First-principles data

crystal	symmetry	system	method	remark	result	observed
Al₃CuPt₄	#69	-	PET-OMAD-S (machine-learned potential)	-	incompressibility 193 GPa	-
Te₃Se₄	#12	neutral selenium on the tellurium site (site 1 of 2), 35-atom supercell	HSE06+D3(BJ)	-	theoretical largest energy gap near the Fermi level 0.346 eV; theoretical ε(lowest unoccupied) − ε(highest occupied) 0.346 eV	-
Al₁₁FeLa	#2	neutral aluminum monovacancy (next to 12 Al, 1 Fe and 1 La), 26-atom supercell	SCAN	-	N(E) within ~0.4 eV of EF 0.443 states/eV per atom	-
trimanganese dinitride	#123	substitutional carbon impurity at the nitrogen site, 1 out of 16	DFT-PBEsol	-	energy of substitution 1.24 eV	-
Cs2TlMnCl6	-	(110) film, about 8 Å thick (on the ordered crystal's own axes), with I for the outermost Cl	HSEsol	-	maximum local spin moment 4.208 μB	-
Ba7Sb4O	C2/m	-	SevenNet-l3i5 (machine-learned potential)	-	incompressibility 18 GPa	-
SnSrRb₂Te₄	#121	-	r2SCAN+SOC	-	average electron effective mass 0.45 m0	-
Li₂H₆SO₃	#38	-	HSE06+D3	-	average electron effective mass 0.44 m0	-
InBaP	-	film, in (100) orientation,, ~8 Å thick, indexed on the ordered crystal's axes	DFT-HSE06	-	theoretical energy band gap 0.00 eV	-
LaBaSi₂	#63	(100) surface, 4.6 Å thick	DFT-r2SCAN	doubtful	N(E) within ~0.2 eV of EF 0.770 states/eV per atom	-
BiAuOSe	#4	-	DFT-r2SCAN	-	theoretical largest energy gap near the Fermi level 1.129 eV; theoretical ε(lowest unoccupied) − ε(highest occupied) 1.129 eV	-
Ti5Te4	I4/m	-	DFT-PBEsol	-	mean atomic volume 20.7 Å3/atom	volume 21.65 Å³/atom (diffraction)